DFT results

PBEsol gives magnetite (ferrosoferric oxide) in Fd-3m, no. 227 a volume of 10.1 Å³/atom. Measurements on it find a volume of 10.58 Å³/atom (diffraction).
SevenNet-l3i5 (machine-learned potential) predicts that Ag2CuSn in Fm-3m, no. 225 has a volume of 18.2 Å³/atom.
LDA predicts that manganese dichloride (MnCl2) in P-3m1, no. 164 (remark: not the ground state) has a volume of 20.5 Å³/atom.
MACE-MPA-0+D3(BJ) (machine-learned potential) predicts that GaIn2N4Sc in P3m1, no. 156 has a volume of 14.2 Å³/atom.
PET-OMat-S (machine-learned potential) predicts that gamma-molybdenum monocarbide (P = 6 GPa) has a volume of 10.2 Å³/atom.
MACE-MPA-0 (machine-learned potential) predicts that Cu3MnNi4 in I4/mmm, no. 139 (biaxially strained by +0.5% in the (001) plane) has a volume of 11.7 Å³/atom.
PBE gives Hg2As3I in C2/c a volume of 28.5 Å³/atom.
MACE-MPA-0 (machine-learned potential) gives CGeSi in P3m1, no. 156 a volume of 14.2 Å³/atom.
PBE predicts that Sr2TiPbO6 in P4/mmm has a volume of 14.0 Å³/atom.
PBE+U predicts that O8SnZn6 in Fm-3m, no. 225 has a volume of 11.1 Å³/atom.
PW91 predicts that iron (Fe) in I4/mmm, no. 139 has a volume of 10.6 Å³/atom. When Fe (Im-3m) is measured, the volume is 11.84 Å³/atom (diffraction).
EAM (force field) gives Co7Fe8Pd in P4/mmm, no. 123 a volume of 11.6 Å³/atom.
PBE+D3(BJ) predicts that Pt2Se6Sn in P-3m1, no. 164 has a volume of 21.6 Å³/atom.
PET-MAD-S 1.6 (machine-learned potential) predicts that GeSiW in I4mm, no. 107 (biaxially strained by +1.5% in the (001) plane) has a volume of 14.5 Å³/atom.
PBE gives GaAlSb2 in P3m1 a volume of 30.1 Å³/atom.
PBE predicts that Co3FeGa2Mo2 in Pn-3m, no. 224 has a volume of 12.8 Å³/atom.
WC gives vacancy-ordered double perovskite caesium hexachloroplatinate in Fm-3m, no. 225 a volume of 27.7 Å³/atom. In the lab, it shows a volume of 29.41 Å³/atom (diffraction).
LDA predicts that InScN2 in P3m1 has a volume of 14.2 Å³/atom.
PBEsol predicts that P4Re2TaW in Amm2, no. 38 has a volume of 14.3 Å³/atom.
PBEsol gives BaO6SrZr2 in Pmm2, no. 25 ([010] axis strained uniaxially by -0.5%) a volume of 14.4 Å³/atom.
PBE predicts that CaCu3Zn2 in Cmmm, no. 65 (biaxially strained by -1% in the (010) plane) has a volume of 16.0 Å³/atom.
PET-OMat-S (machine-learned potential) gives Al4As3Ga4P5 in Cm, no. 8 a volume of 21.9 Å³/atom.
PBE gives ZrRuGe2Si2 in C2 a volume of 15.8 Å³/atom.
r²SCAN gives PbS2Sn in R-3m, no. 166 a volume of 25.4 Å³/atom.
PET-OMat-S (machine-learned potential) predicts that CoIr in P4mm has a volume of 12.8 Å³/atom.
WC predicts that ordered Hg0.5Zn0.5S in P63mc, no. 186 ([11-20] axis strained uniaxially by +1.6%) has a volume of 22.6 Å³/atom.
PBE+D3(BJ) gives ordered AlAs0.4Sb0.6 in I-4m2, no. 119 (biaxially strained by +1% in the (001) plane) a volume of 26.8 Å³/atom.
rev-vdW-DF2 predicts that MoSe4Ti in P-6m2, no. 187 (P = 6 GPa) has a volume of 19.1 Å³/atom.
MACE-MPA-0 (machine-learned potential) gives TaNbS5 in Cm a volume of 26.8 Å³/atom.
PBEsol gives ordered Sn0.625Si0.375 in P3m1, no. 156 (biaxially strained by -0.75% in the (0001) plane) a volume of 28.2 Å³/atom.
PBE predicts that Mg6S3SeTe2 in P31m, no. 157 (biaxially strained by +0.5% in the (0001) plane) has a volume of 27.3 Å³/atom.
optB88-vdW predicts that PtSe4Zr in P2/m, no. 10 has a volume of 24.1 Å³/atom.